Ag2HgGeSe4 (I-42m)
functional: r²SCAN
formation energy: -0.25 eV per atom

LiSrGa₄ (P6/mmm)
functional: r²SCAN
formation energy: -0.45 eV per atom

In6Sn (R-3)
functional: r²SCAN
formation energy: 0.02 eV per atom

ordered Mg₀.₅Cd₀.₅O (Pna2₁)
functional: r2SCANh
formation energy: -2.02 eV per atom

Li₄BaP₂ (R3̄m)
functional: r²SCAN
formation energy: -0.94 eV per atom

Li₃CrV₄O₈ (C2/m)
functional: r2SCAN+U
formation energy: -2.37 eV per atom

HgTeSe₂ (C2/m)
functional: rev-vdW-DF2
formation energy: -0.09 eV per atom

Ge2Po (Cmcm)
functional: r2SCAN+D4
formation energy: 0.08 eV per atom

FeCo₄Ni₇ (P1̄)
functional: r²SCAN
formation energy: -0.03 eV per atom

Fe3Al (I4/mmm)
functional: r²SCAN
formation energy: -0.16 eV per atom
expt.: Fe3Al (Fm-3m): formation enthalpy -78 kJ/mol, or -0.202 eV/atom (assessed experimental data)

Zr₄Co₇Si₆ (Im3̄m)
functional: r²SCAN
formation energy: -0.71 eV per atom

gallium antimonate (Cmmm)
functional: HSE
formation energy: -1.64 eV per atom

Y3AlC (Pm-3m), no spin
functional: r²SCAN
formation energy: -0.54 eV per atom

PrThPd₆ (Fm3̄m)
functional: r²SCAN
formation energy: -0.90 eV per atom

chalcopyrite zinc tin diphosphide (I4̄2d)
functional: r2SCAN+rVV10
formation energy: -0.27 eV per atom
expt.: formation enthalpy -86.6 kJ/mol, or -0.224 eV/atom

Ba2CuS2Br2 (I4/mmm)
functional: rev-vdW-DF2
formation energy: -1.72 eV per atom